Calculated properties

hexagonal Ta2IrAl3 (#194) (pressure: 8 GPa) was studied in WC, where its N(E) within ~0.4 eV of EF equals 0.505 states/eV per atom.

orthorhombic ScZr2Au3Al3 (#38) was studied in DFT-HSE06, where its N(E) within ~0.2 eV of EF equals 0.307 states/eV per atom.

cubic WZn7 (#225) was studied in DFT (LDA), where its ν (Hill average) equals 0.316, its aggregate compressional wave velocity VP equals 4.700 km s⁻¹, its aggregate shear-wave velocity VS equals 2.436 km s⁻¹ and its θD from the mean sound velocity equals 340.7 K.

tetragonal Sr2ScTaO6 (#123) was studied in DFT-PBEsol, where its single-crystal elastic constant C33 equals 310.0 GPa, its single-crystal elastic constant C44 equals 67.23 GPa, its ν (Hill average) equals 0.262, its aggregate compressional wave velocity VP equals 6.822 km s⁻¹, its aggregate shear-wave velocity VS equals 3.873 km s⁻¹ and its θD from the mean sound velocity equals 542.3 K.

orthorhombic Ga6AsBi5 (#21) was studied in DFT-r2SCAN, where its cell volume per atom equals 30 Å³/atom.

Within DFT (LDA), NaCl-type ZnS is found to have a cell volume per atom of 15 Å³/atom. Experimentally, ZnS (16-layer polytype, P63mc) has a volume of 19.78 Å³/atom (diffraction).

Within mTASK, monoclinic C5H8NO3PSe (#14) is found to have a calculated smallest direct gap of 2.909 eV.

orthorhombic CoRu6Cu5 (#71) was studied in DFT-PBEsol, where its N(E) within ~0.4 eV of EF equals 1.254 states/eV per atom.

cubic Pt7Al (#225) (lattice fixed to that of Hg7Al) was studied in DFT-HSE06, where its calculated band gap equals 0.0 eV.

hexagonal PdSe2 (#194) was studied in r²SCAN+rVV10, where its N(E) within ~0.2 eV of EF equals 0.530 states/eV per atom and its energy difference ΔE with respect to the octahedral 1T phase equals 284.7 meV per atom.

Mg3CrN4 (C2/m) was studied in MACE-MPA-0 (machine-learned potential), where its frequency of the lowest Γ-point optical mode (negative values denote imaginary frequencies) equals 111.3 cm⁻¹.

tetragonal Mn2IrRu2PtAl2 (#115) (lattice fixed to that of Mn2IrCo2PtAl2) was studied in HSEsol, where its N(E) within ~0.2 eV of EF equals 0.474 states/eV per atom, its spin polarization near the Fermi level equals 72.45 % and its maximum spin magnetic moment on a single atom equals 3.868 μB.

Within DFT-r2SCAN, In3ScO6 (R-3) is found to have a K0 of 168 GPa.

Within DFT-r2SCAN, rhombohedral ScGaO3 (#167) is found to have a cell volume per atom of 10 Å³/atom.

GeS2 (P42/nmc) (at 3 GPa) was studied in PBEsol+D3(BJ) (remark: doubtful), where its reciprocal of the direction-averaged inverse hole effective mass equals 1.044 m₀.

trigonal Nb3ZrBi2P2 (#156) was studied in DFT-r2SCAN, where its K0 equals 127 GPa.

Within SevenNet-l3i5 (machine-learned potential), rhombohedral Mg3HgZnS5 (#160) (under biaxial strain of +1% in the (11-20) plane) is found to have a strain energy of 1.286 meV per atom and a mean in-plane stress σ∥ (positive = tensile) of 0.887 GPa.

trigonal Mg4Cd4S7Se (#156) was studied in DFT-HSE06, where its CBM effective mass equals 0.22 m₀.

Within rev-vdW-DF2, orthorhombic Lu2S3 (#62) is found to have a reciprocal of the direction-averaged inverse hole effective mass of 0.530 m₀.

Within DFT-r2SCAN, tetragonal KLaCl4 (#123) is found to have a Hill shear modulus of 14.62 GPa, a Young's modulus (Voigt–Reuss–Hill average) of 37.84 GPa, a single-crystal elastic constant C11 of 61.87 GPa, a single-crystal elastic constant C12 of 33.36 GPa and a single-crystal elastic constant C13 of 14.11 GPa.

orthorhombic Cs4Au2AsP (#38) was studied in DFT-HSE06, where its largest As–ligand distance in the first coordination shell equals 2.512 Å.

Within DFT-HSE06, orthorhombic Pb2FeTaO6 (#25) (uniaxial strain ε = +1% along [001]) (remark: not the ground state) is found to have a calculated band gap of 2.2 eV.

Within evGW@r²SCAN, Ga2TeSe (P63mc) is found to have a calculated band gap of 1.6 eV. Experiment gives GaTe0.5Se0.5 (alloy, monoclinic, C2/m) a band gap of 1.8 eV (nanostructure, photoluminescence).

trigonal Pb3Cd3S2Se4 (#164) was studied in DFT-HSE06, where its CBM effective mass equals 0.20 m₀.

Within DFT-PBEsol, tetragonal GaAl4As4Sb (#119) is found to have a single-crystal elastic constant C13 of 50.12 GPa, a single-crystal elastic constant C33 of 100.3 GPa, a single-crystal elastic constant C44 of 47.04 GPa, a ν (Hill average) of 0.267, a Vickers hardness HV from an empirical formula of 5.591 GPa and an aggregate compressional wave velocity VP of 5.310 km s⁻¹.

orthorhombic Ca2Ni6Cu3Ag (#44) (uniaxial strain ε = -0.75% along [001]) was studied in DFT-PBEsol, where its cell volume per atom equals 14 Å³/atom.

C12H14Ru (P212121) (at 3 GPa) was studied in r²SCAN+SOC, where its calculated band gap equals 3.1 eV.

orthorhombic Hf2Ag (#65) was studied in DFT-PBEsol, where its cell volume per atom equals 20 Å³/atom.

cubic Ta11NbCr4 (#221) (uniaxial strain ε = -1% along [111]) was studied in DFT-r2SCAN, where its cell volume per atom equals 16 Å³/atom.

YPS (Pnma) was studied in DFT-r2SCAN, where its ΔHf equals -1.8 eV per atom.

hexagonal VPd3 (#194) (under biaxial strain of +0.75% in the (0001) plane) was studied in DFT-r2SCAN (remark: doubtful), where its cell volume per atom equals 15 Å³/atom. Experiment gives unstrained VPd3 (I4/mmm) a volume of 14.34 Å³/atom (diffraction).

Within QSGW, cotunnite HfO2 (Pnma) is found to have a calculated band gap of 5.7 eV. As measured, HfO2 (amorphous) has a band gap of 5.7 eV (electron energy loss spectroscopy).